Computed values

## AgGa2LiS4 [I-4, No. 82], neutral Ga vacancy defect (site 2 of 2), 32-atom cell
PBEsol results
calculated width of the largest electronic gap close to E_F: 1.855 eV
calculated highest occupied to lowest unoccupied eigenvalue gap: 0.000 eV

## SnGeO4 [Pmmm], Ga substituting for Ge (site 1 of 2), 1 in 8
PBEsol results
calculated width of the largest electronic gap close to E_F: 0.871 eV
calculated highest occupied to lowest unoccupied eigenvalue gap: 0.000 eV

## BiBO3 [P21/c], P substituting for O (site 1 of 3), 1 in 24
HSE06 results
calculated width of the largest electronic gap close to E_F: 2.058 eV
calculated highest occupied to lowest unoccupied eigenvalue gap: 1.585 eV
total spin magnetic moment of the cell: 1 μ_B
largest on-site spin moment: 0.303 μ_B

## delafossite AgInO2, substitutional Te on the Ag site, 14.3% Te
r²SCAN results
calculated width of the largest electronic gap close to E_F: 0.206 eV
calculated highest occupied to lowest unoccupied eigenvalue gap: 0.000 eV
experiment: undoped AgInO2 (3-layer polytype, R-3m): band gap 2.05 eV (powder, diffuse reflectance)

## PtSSe, 2D sheet
GFN1-xTB (tight binding) results
calculated width of the largest electronic gap close to E_F: 1.100 eV
calculated highest occupied to lowest unoccupied eigenvalue gap: 1.100 eV

## rhombohedral double perovskite Ba2BiO6Ta, substitutional Nb on the Bi site, 1 in 4
DD-RSH-CAM results
remark: doubtful
calculated width of the largest electronic gap close to E_F: 2.201 eV
experiment: Ba2BiO6Ta (R-3): band gap 3.2 eV (film, 40 nm, optical absorption)

## zircon-type GdO4V, substitutional Pb on the vanadium site, 1 in 6
HSE06 results
calculated width of the largest electronic gap close to E_F: 3.282 eV
calculated highest occupied to lowest unoccupied eigenvalue gap: 0.000 eV
total spin magnetic moment of the cell: 41 μ_B
largest on-site spin moment: 6.846 μ_B

## BaO2 [Cmce, No. 64], neutral Ba vacancy defect (site 2 of 2), 24-atom cell
HSE12s results
calculated width of the largest electronic gap close to E_F: 3.642 eV
calculated highest occupied to lowest unoccupied eigenvalue gap: 0.202 eV
total spin magnetic moment of the cell: 2 μ_B
largest on-site spin moment: 0.347 μ_B

## AsCs2F6Rb [Fm-3m, No. 225], substitutional Pb on the As site, 1 in 4
HSE06 results
calculated width of the largest electronic gap close to E_F: 3.546 eV
calculated highest occupied to lowest unoccupied eigenvalue gap: 1.263 eV
total spin magnetic moment of the cell: 1 μ_B
largest on-site spin moment: 0.253 μ_B

## ordered Mg0.25Cd0.5Hg0.25S [Pm, No. 6], substitutional Ag on the Mg site, 1 in 4
HSE06 results
calculated width of the largest electronic gap close to E_F: 1.788 eV
calculated highest occupied to lowest unoccupied eigenvalue gap: 0.000 eV

## AcIPt, 2D sheet
HISS results
calculated width of the largest electronic gap close to E_F: 0.967 eV
calculated highest occupied to lowest unoccupied eigenvalue gap: 0.967 eV

## MgO6PoSr2 [C2/m, No. 12], substitutional Te on the Po site, 1 in 4
CAM-B3LYP results
remark: doubtful: the cell isn't fully relaxed
calculated width of the largest electronic gap close to E_F: 6.098 eV
calculated highest occupied to lowest unoccupied eigenvalue gap: 6.098 eV

## Si [P21/m, No. 11], substitutional Ga atom (site 6 of 9), 1 in 36
EV93 results
calculated width of the largest electronic gap close to E_F: 0.886 eV
calculated highest occupied to lowest unoccupied eigenvalue gap: 0.000 eV
experiment: undoped Si (cubic, Fd-3m): band gap 1.12 eV (298 K)

## GaI2 [C2/m, No. 12]
LDA results
calculated width of the largest electronic gap close to E_F: 0.998 eV
calculated highest occupied to lowest unoccupied eigenvalue gap: 0.998 eV

## In2MgSe4 [Fd-3m, No. 227]
evGW@r2SCAN results
calculated width of the largest electronic gap close to E_F: 1.681 eV
calculated highest occupied to lowest unoccupied eigenvalue gap: 1.681 eV

## ordered InP0.5Sb0.5 [P1, No. 1], neutral P vacancy defect (site 1 of 2), 36-atom cell
HSE06 results
calculated width of the largest electronic gap close to E_F: 0.562 eV

## H6NiSr [R-3m, No. 166], neutral Sr vacancy defect, 32-atom cell
MS0 results
calculated width of the largest electronic gap close to E_F: 1.626 eV
calculated highest occupied to lowest unoccupied eigenvalue gap: 0.000 eV

## HgS2SeZn2 [P3m1, No. 156]
HSE06 results
calculated width of the largest electronic gap close to E_F: 1.605 eV
calculated highest occupied to lowest unoccupied eigenvalue gap: 1.605 eV

## La2GeMoO8 [I-4], Al substituting for Ge, 1 in 5
HSE06 results
calculated width of the largest electronic gap close to E_F: 2.793 eV
calculated highest occupied to lowest unoccupied eigenvalue gap: 0.639 eV
total spin magnetic moment of the cell: 1 μ_B
largest on-site spin moment: 0.220 μ_B

## O7TaY3 [P-1, No. 2], substitutional S on the O site (site 4 of 7), 1 in 28
HSE06 results
calculated width of the largest electronic gap close to E_F: 4.483 eV
calculated highest occupied to lowest unoccupied eigenvalue gap: 4.483 eV

## ordered In0.375Ga0.625Se0.625S0.375 [P3m1, No. 156], neutral S on the Se site (site 2 of 5), 64-atom cell
HSE06+D3(BJ) results
calculated width of the largest electronic gap close to E_F: 1.650 eV
calculated highest occupied to lowest unoccupied eigenvalue gap: 1.650 eV

## PdSrTe [P63/mmc, No. 194], neutral Pd on the Te site, 24-atom cell
HISS results
calculated width of the largest electronic gap close to E_F: 0.509 eV
calculated highest occupied to lowest unoccupied eigenvalue gap: 0.509 eV

## ordered Si0.5Ge0.5 [P4122, No. 91]
HSE06 results
calculated width of the largest electronic gap close to E_F: 0.975 eV
calculated highest occupied to lowest unoccupied eigenvalue gap: 0.975 eV
experiment: Si0.5Ge0.5 (alloy, amorphous): optical gap 1.43 eV (film, hydrogenated a-Si,Ge:H, about 50 at.% Ge, magnetron sputtered, Tauc plot)

## wurtzite InP [P63mc], Sb substituting for In, 1 in 24
RS-DDH results
remark: doubtful
calculated width of the largest electronic gap close to E_F: 0.733 eV
experiment: InP (P63mc): band gap 1.42 eV (nanostructure, 300 K, photoluminescence)